DFT results

1. Fe2CoPt (P-6m2): r²SCAN (remark: doubtful: it includes the strain energy of another functional's geometry) energy of formation 0.01 eV per atom
2. CuHfTiSb3 (Pmm2, no. 25): GGA-PBE (remark: doubtful: it includes the strain energy of another functional's geometry) energy of formation -0.31 eV per atom
3. Fe3PdNi2 (C2/m, no. 12), (001) plane strained biaxially by -2%: GGA-PBEsol lattice constant a 10.50 Å, lattice constant b 2.535 Å, lattice constant c 5.306 Å, density 9.489 g/cm³, mean distance to the nearest neighbour 2.435 Å, shortest distance from Pd to its first shell of neighbours 2.535 Å
4. CuAu-I ordered InGaAs2: GGA-PBE energy of formation -0.28 eV per atom
5. Sb2V2P3Cl3 (Pmm2, no. 25), at 1 gigapascals: AM05 volume 21.4 Å³ per atom
6. 2H-WSSe (P63mc): GW (G0W0 from PBE) (remark: doubtful) theoretical band gap 1.12 eV [experimental value: WSSe (P3m1): optical gap 1.84 eV (film, 1 layer, photoluminescence band centre)]
7. CSi9 (I-4m2, no. 119): PET-OMAD-S (machine-learned potential) elastic constant C44 68.21 GPa
8. CsKMnF5 (C2/m, no. 12): PBE+U energy of formation -2.96 eV per atom
9. SnCdO2 (P4mm), at 1.5 GPa: DFT-LDA hole mass (harmonic mean over directions) 0.703 m_e
10. Si2CO6 (C2), +1.2% uniaxial strain along [010]: GW (G0W0 from PBE) theoretical band gap 9.35 eV
11. K3Ta2NbO9 (P4/mmm, no. 123), (110) plane strained biaxially by +2%: MACE-MPA-0 (machine-learned potential) volume 13.5 Å³ per atom
12. MoCoSi4 (R-3m, no. 166): PET-OMat-S (machine-learned potential) elastic constant C44 116.2 GPa